| formula | space group | system | theory | remark | result | observed |
|---|---|---|---|---|---|---|
| carbon diselenide | Pa-3, #205 | - | HSE06+D3 | - | CBM effective mass 2.43 m₀ | - |
| C4 Nb1 V5 | P4/m, #83 | - | GFN1-xTB (tight binding) | doubtful: it relaxed to a cell whose proportions differ from the given one's by over 8% | V/N 9 A^3/atom | - |
| WC | Fm-3m | - | DFT-LDA | - | V/N 10 A^3/atom | WC (P-6m2): volume 10.32 Å³/atom (diffraction) |
| Sc3Ni2Ag | P4/mmm | -1.2% biaxial strain in the (100) plane | r2SCAN meta-GGA | - | density of states N(E) averaged over approximately EF ± 0.2 eV 0.670 states/eV per atom; strain-induced change in total energy 2.198 meV atom⁻¹; average in-plane normal stress (+ tensile, − compressive) -1.673 GPa | - |
| Cs1 I4 Mg1 Rb1 | Cmmm, #65 | - | TASK | doubtful | harmonic mean of the directional hole effective masses 1.983 m₀ | - |
| Al3 Au1 O6 | P-1, #2 | - | r2SCAN meta-GGA | doubtful: it includes the strain energy of another functional's geometry | ΔEf -2.5 eV/atom | - |
| Mn1 Ni3 Sc2 | Cmmm, #65 | -0.8% strain applied along the [001] axis | DFT (PBEsol) | - | density of states N(E) averaged over approximately EF ± 0.2 eV 0.701 states/eV per atom; spin polarization P close to the Fermi level -21.47 %; max. atomic spin moment ms 3.325 Bohr magnetons; strain-induced change in total energy 0.284 meV atom⁻¹; σ_uniaxial (tensile > 0) -0.598 GPa | - |
| Cu1 Zn5 | P4/mmm, #123 | - | DFT (PBEsol) | - | density of states N(E) averaged over approximately EF ± 0.2 eV 0.321 states/eV per atom | - |
| O6 P2 Ra1 | P-31m, #162 | - | HSE06 hybrid DFT | - | K0 152 GPa | - |
| Hg1 Li2 S2 Se2 Si1 | Fmm2, #42 | - | HSE06 hybrid DFT | - | theoretical direct gap Eg,dir 2.574 eV | - |
| Cd1 Cl6 Mn1 Na2 | R3, #146 | - | DFT (PBEsol) | doubtful | harmonic mean of the directional hole effective masses 1.423 m₀ | - |
| Al1 Au4 Ga3 Zr4 | P-43m, #215 | +2% strain applied along the [001] axis | HSE06 hybrid DFT | - | theoretical direct gap Eg,dir 0.876 eV; median optical excitation energy 3.091 eV; strain-induced change in total energy 2.879 meV atom⁻¹; σ_uniaxial (tensile > 0) 2.249 GPa | - |
| Ag1 S2 Y1 | R3m, #160 | - | r2SCAN meta-GGA | - | harmonic mean of the directional hole effective masses 0.605 m₀; median optical excitation energy 5.825 eV | - |
| Cu2 Ho1 Ir3 | P6/mmm, #191 | same cell size and shape as HoCo3Cu2 | HSE06 hybrid DFT | - | density of states N(E) averaged over approximately EF ± 0.2 eV 0.937 states/eV per atom; spin polarization P close to the Fermi level -60.25 %; max. atomic spin moment ms 3.671 Bohr magnetons | - |
| La1 Na1 O6 Pb2 | P4/mmm, #123 | - | MACE-MPA-0 (machine-learned potential) | - | K0 120 GPa | - |
| divanadium nitride | P4_2/mnm, #136 | - | DFT (PBEsol) | without LO-TO splitting | ω_max(Γ) 697 cm-1 | - |
| Al2 Co1 Fe1 | P4/mmm, #123 | - | DFT (PBEsol) | - | elastic stiffness constant C12 155.6 GPa; elastic stiffness constant C13 129.7 GPa; elastic stiffness constant C33 314.6 GPa; elastic stiffness constant C44 151.1 GPa; max. atomic spin moment ms 0.617 Bohr magnetons; Poisson's ratio νH in the Hill approximation 0.247 | - |
| Co2 Fe9 Mn1 | P4/mmm, #123 | - | MEAM (force field) | - | V/N 12 A^3/atom | - |
| C18H10Br2N2O4 | P21/c | at 2 GPa | vdW-DF-cx | - | V/N 10 A^3/atom | C18H10Br2N2O4 (P21/c) at ambient pressure: volume 11.17 Å³/atom (298 K, diffraction) |
| Ga5P3As2 | C2 | +3.38% shear strain between [010] and [001] | GFN1-xTB (tight binding) | - | strain-induced change in total energy 3.608 meV atom⁻¹; tangential stress 1.508 GPa | - |
| VAu5As | P4/mmm | - | DFT (PBEsol) | not the ground state | density of states N(E) averaged over approximately EF ± 0.2 eV 0.855 states/eV per atom; spin polarization P close to the Fermi level 45.08 %; max. atomic spin moment ms 2.248 Bohr magnetons; magnetocrystalline anisotropy energy (positive for an easy axis) 0.425 meV atom⁻¹; MCA energy density (+ easy axis, − easy plane) 3.802 MJ/m³; orbital magnetic moment μL of the most magnetic species 0.067 Bohr magnetons | - |
| Cu8 Ti3 | C2/m, #12 | - | r2SCAN meta-GGA | - | theoretical Eg 0.0 eV | - |
| C1 Cd1 Zr3 | Cmcm, #63 | - | TM | - | density of states N(E) averaged over approximately EF ± 0.2 eV 0.727 states/eV per atom | - |
| O8 Ta2 Ti1 Zr1 | P2/m, #10 | P = 7.5 GPa | SevenNet-l3i5 (machine-learned potential) | - | V/N 12 A^3/atom | - |